- tetragonal rutile vanadium dioxide, P-on-O substitution, 1 in 16: HSE (remark: doubtful: the cell isn't fully relaxed) substitution energy E_sub 4.31 eV
- SrAgVTe₃ in P2₁/m: GGA-PBEsol electronic density of states near the Fermi level (within about 0.4 eV) 0.510 states/eV per atom, electron spin polarization in an energy window around E_F 86.54 %, maximum spin magnetic moment on a single atom 2.131 μ_B
- (110) ordered TaW₀.₅Mo₁.₅N₂ surface in P4mm, 6.4 Å film: HSE E_vac − E_F 3.61 eV
- calcium orthostannate (Ca₂SnO₄) in Imma, In-on-Sn substitution, 1 in 4: r²SCAN a-axis length 6.509 Å, cell length b 6.637 Å, c 9.552 Å, mean dopant–neighbour distance over the 6 closest atoms 2.202 Å, relative variation of the volume per atom 0.730 %
- Ta₂Pt₉Al in P4/mmm, Nb-on-Ta substitution, 1 in 4: WC electronic density of states near the Fermi level (within about 0.4 eV) 0.663 states/eV per atom
- CsPdTe in C2/m: SevenNet-0 (machine-learned potential) (remark: without LO-TO splitting) highest phonon wavenumber at q = 0 (without LO–TO splitting) 189 cm^-1
- ScHfCu, (100) surface slab, about 8 Å thick, with Au for the outermost Cu: r²SCAN electronic density of states near the Fermi level (within about 0.2 eV) 0.727 states/eV per atom, electron spin polarization in an energy window around E_F 2.47 %, maximum spin magnetic moment on a single atom 0.359 μ_B
- ferric arsenate (FeAsO₄) in C2, Co-on-Fe substitution, 1 in 4: SCAN+rVV10 (remark: doubtful: it includes the strain energy of another functional's geometry) substitution energy E_sub 1.36 eV
- CdSnO3 in Pnma, (001) surface, 11.0 Å film: HSE calculated lowest direct bandgap 2.342 eV [experiment: bulk CdSnO3 (Pnma): optical gap = 3.0 eV (at an unstated temperature)]
- (110) MoCr surface in Pm-3m, 12.7 Å film: r²SCAN surface formation energy 3.16 J m-2
- (100) LaVNiP₂ surface in I-4m2, 7.6 Å film: vdW-DF magnetic moment 0.38 Bohr magnetons per atom
- Nb₄NiAs in P4/mcc, Zr-on-Nb substitution, 1 in 16: GGA-PBEsol electronic density of states near the Fermi level (within about 0.4 eV) 0.883 states/eV per atom
- (100) B19 TiPd surface in Pmma, 6.8 Å film: PET-OMat-S (machine-learned potential) surface formation energy 1.62 J m-2
- FeAuZn in P4/nmm: HSE12s electronic density of states near the Fermi level (within about 0.2 eV) 0.308 states/eV per atom, electron spin polarization in an energy window around E_F -27.75 %, maximum spin magnetic moment on a single atom 3.251 μ_B
- (101) TaNb₂Mo₃ surface in P4/mmm, 6.1 Å film: GGA-PBEsol E_vac − E_F 3.84 eV
- MoSi2O6 in C2/c, (001) surface, 4.9 Å film: HSE E_vac − E_CBM 3.77 eV
- Pd₃Tl₂Se₂ in R-3m: HSE calculated bandgap energy 0.00 eV
- Cd2Hg2SeTe3 in P-4m2, Zn substituting for Hg, 1 in 8: PET-OMat-S (machine-learned potential) substitution energy E_sub -0.61 eV
- ordered In₀.₆₂₅Al₀.₃₇₅As in Pm, neutral vacant In site (site 2 of 5), 32-atom cell: r2SCAN+D3(BJ) maximum spin magnetic moment on a single atom 0.381 μ_B
- RuCo₂NiAl₄ in P4/mmm: GGA-PBEsol electronic density of states near the Fermi level (within about 0.4 eV) 0.491 states/eV per atom
- (100) AuAsO₄ surface in I-4, 15.1 Å film: HSE average nearest-neighbor distance 1.744 Å, height difference between the highest and lowest nuclei in the film 13.93 Å, shortest interatomic distance 1.687 Å
- CaNbVO₆ in Cm: r²SCAN E_form -2.99 eV/atom
- (010) Au₄CuGa surface in Cmmm, 10.9 Å film: AM05 (remark: doubtful: it includes the strain energy of another functional's geometry) surface formation energy 1.21 J m-2
- (10-10) YScSe₂ surface in P-3m1, 9.9 Å film: HSE (remark: doubtful) electronic density of states near the Fermi level (within about 0.2 eV) 0.545 states/eV per atom